DFT results

Pb<sub>4</sub>As in I4/mmm, #139 was studied in PBE, where its V/N equals 29.8 Å^3/atom.

Within PBE+D3, cubic AlSb (uniaxial [111] strain of +0.5%) is found to have a hole conductivity effective mass (directional harmonic mean) of 0.175 mₑ. Measurements on unstrained AlSb (zincblende, F-43m) find a hole mass of 0.4 m_e (300 K).

Within PET-OMat-S (machine-learned potential), HfTiNbRuN4 in P2/m is found to have a G<sub>Hill</sub> of 101.8 GPa, an aggregate Young's modulus Y (VRH) of 270.8 GPa, a Poisson's ratio from the Hill-averaged bulk and shear moduli of 0.331, an aggregate compressional wave velocity V<sub>P</sub> of 6.575 km/s, a polycrystalline shear wave velocity of 3.305 km/s and a Debye temperature Θ<sub>D</sub> from the average sound velocity of 502.1 K.

Within PBE, Bi<sub>4</sub>PO<sub>4</sub>Cl in C2/m, #12 ((001)-plane biaxial strain: -2%) is found to have a strain energy E<sub>s</sub> of 6.651 meV/atom and an avg. in-plane stress (+ = tension) of -2.622 GPa.

Within PW91, ordered In<sub>0.5</sub>Al<sub>0.5</sub> in R-3m, #166 is found to have a V/N of 22.3 Å^3/atom.

Within Stillinger-Weber (force field), zincblende CdSe is found to have a V/N of 27.7 Å^3/atom. In the lab, CdSe (P63mc) shows a volume of 28.05 Å³/atom (diffraction).

Cd<sub>3</sub>B<sub>2</sub>Sn<sub>3</sub>C<sub>2</sub> in P-6m2, #187 ((0001)-plane biaxial strain: -0.8%) was studied in SevenNet-l3i5 (machine-learned potential), where its strain energy E<sub>s</sub> equals 1.077 meV/atom and its avg. in-plane stress (+ = tension) equals -1.196 GPa.

Within vdW-DF-C09, LiMo<sub>3</sub>Se<sub>6</sub> in P-3m1, #164 is found to have a computed bandgap of 0.00 eV.

A sheet of TaO2 was studied in PBE+U, where its workfunction equals 6.84 eV.

MnFeNi6 in Fm-3m was studied in PBEsol, where its magnetic moment per atom equals 1.24 Bohr magnetons per atom.

Within PBE, PdNi<sub>3</sub>Ge<sub>2</sub>Si<sub>2</sub> in Pm, #6 (uniaxial [001] strain of +3%) is found to have a computed bandgap of 0.00 eV.

Within MEAM (force field), Mn<sub>3</sub>Fe<sub>3</sub>Ni<sub>4</sub> in P4/mmm, #123 is found to have a bulk modulus K of 166 GPa.

ordered Sn<sub>0.25</sub>Ge<sub>0.75</sub>Te in Cm, #8 ((001)-plane biaxial strain: -1.5%) was studied in MS2 (remark: doubtful: the gap is so narrow that the bands may be inverted), where its electron effective mass m* equals 0.24 mₑ.

beta-Si3N4 in P63/m (+2.4% uniaxial strain along [1-100]) was studied in PET-OMat-S (machine-learned potential), where its V/N equals 10.7 Å^3/atom. Measurements on unstrained Si3N4 (P63/m) find a volume of 10.39 Å³/atom (200 K, diffraction).

Within GFN1-xTB (tight binding), 14H-SiC in P3m1, #156 (under an applied pressure of 2.5 GPa) is found to have a V/N of 11.2 Å^3/atom. When SiC (P3m1) at ambient pressure is measured, the volume is 10.35 Å³/atom (diffraction).

BaGd in Pm-3m, #221 ((001)-plane biaxial strain: -1%) was studied in LDA, where its magnetic moment per atom equals 3.75 Bohr magnetons per atom.

Within rSCAN, ordered Sr<sub>0.5</sub>Ca<sub>0.5</sub>FeBi<sub>2</sub> in P4mm, #99 (remark: not the ground state; doubtful) is found to have a DOS near E<sub>F</sub> (about ±0.2 eV) of 0.680 states/eV per atom.

Within PBEsol, GaBiAl<sub>2</sub>O<sub>6</sub> in Pm, #6 is found to have a computed minimum direct band gap of 2.722 eV.

RuIr<sub>2</sub>Co<sub>3</sub> in P3m1, #156 was studied in PW91, where its DOS near E<sub>F</sub> (about ±0.2 eV) equals 1.069 states/eV per atom, its electron spin polarization in an energy window around E<sub>F</sub> equals -8.93 % and its largest local magnetic moment (spin contribution) equals 1.769 μB.

Within PBE, NaCl-type InAs is found to have a DOS near E<sub>F</sub> (about ±0.2 eV) of 0.606 states/eV per atom, a ⟨v<sub>F</sub>⟩ of 8.012 10⁵ m/s, a G<sub>Hill</sub> of 25.20 GPa, an aggregate Young's modulus Y (VRH) of 66.56 GPa, a C<sub>11</sub> of 128.6 GPa and a C<sub>12</sub> of 28.46 GPa. Experiment gives InAs (F-43m) a shear modulus of 29.5 GPa (isotropic average of measured elastic constants) and a Young's modulus of 74 GPa.

Within PBE, TiCoP in Pnma, #62 is found to have a V/N of 12.2 Å^3/atom.

ZrNbRu<sub>2</sub>Si<sub>2</sub> in Pm, #6 ((010)-plane biaxial strain: +2%) was studied in r2SCAN (remark: doubtful), where its strain energy E<sub>s</sub> equals 9.501 meV/atom.

Within PBE, TiN in P6<sub>3</sub>/mmc, #194 is found to have a V/N of 9.6 Å^3/atom. Experiment gives TiN (Fm-3m) a volume of 9.51 Å³/atom (diffraction).

Within WC, α-MnTe (biaxially strained by +2.4% in the (0001) plane, cell otherwise fixed) is found to have a largest local magnetic moment (spin contribution) of 4.153 μB. Experiment gives unstrained MnTe (NiAs type, P63/mmc) an ordered moment of 5 μB (for Mn).